DFT results

Task: estimate the DFT-LDA result for CuAu-ordered Ga$_{0.5}$Al$_{0.5}$As (space group P$\bar{4}$m2) ((001)-plane biaxial strain: +1%).
Answer: E(ε) − E(0) 1.610 meV per atom and mean in-plane stress σ$_∥$ (positive = tensile) 1.145 GPa

Q: What does DFT (PBEsol) give for ringwoodite (magnesium orthosilicate) (ε_[001] = +2%, uniaxial)?
A: The E(ε) − E(0) is 2.892 meV per atom and the uniaxial stress σ (positive in tension) is 5.103 GPa.

Q: What does r2SCAN+rVV10 give for indium(III) oxide (In$_2$O$_3$) (space group R$\bar{3}$)?
A: The cell volume per atom is 13.3 A^3/atom.
Experiment gives In2O3 (R-3c) a volume of 12.61 Å³/atom (diffraction).

Q: What does HSE06@PBE give for RbLiTa2O6 (space group Fm-3m) (at 7.5 GPa)?
A: The calculated minimum direct band gap is 4.064 eV.

Task: estimate the PBE+D3(BJ) result for W2TiReS8 (space group P3m1) (-1% uniaxial strain along [11-20]).
Answer: calculated energy band gap 0.00 eV

Q: What does DFT (PBE) give for TiSi$_3$O$_8$ (space group Immm)?
A: The cell volume per atom is 8.7 A^3/atom.

Task: estimate the DFT (PBEsol) result for Pt$_3$CoGeSi$_3$ (space group Pm) ((010)-plane biaxial strain: +2%).
Answer: calculated energy band gap 0.00 eV

Q: What does SevenNet-0 (machine-learned potential) give for CuInO2 (space group Pna21)?
A: The formation energy is -0.95 eV atom⁻¹.

Q: What does DFT (PBEsol) give for PdNiCu$_4$Ga$_4$ intermetallic (space group P4mm)?
A: The volumetric mass density is 8.937 g/cm3, the mean NN distance is 2.545 angstrom, the unit-cell parameter a is 3.056 angstrom, the c is 13.89 angstrom and the average distance from the Pd site to its 14 nearest neighbors is 2.805 angstrom.

Q: What does non-SCC DFTB (tight binding) give for beta-Si3N4 (space group P63/m) (at 4 GPa)?
A: The frequency of the lowest Γ-point optical mode (negative values denote imaginary frequencies) is 126.5 1/cm.

Q: What does AM05 give for LaFe3O6 (space group P3m1) (remark: not the ground state)?
A: The net magnetization is 1.48 μB/atom.

Q: What does DFT (PBE) give for Ti$_2$MnOs intermetallic (space group Fm$\bar{3}$m) (P = 6 GPa) (remark: without LO-TO splitting)?
A: The top zone-centre optical mode is 306 1/cm.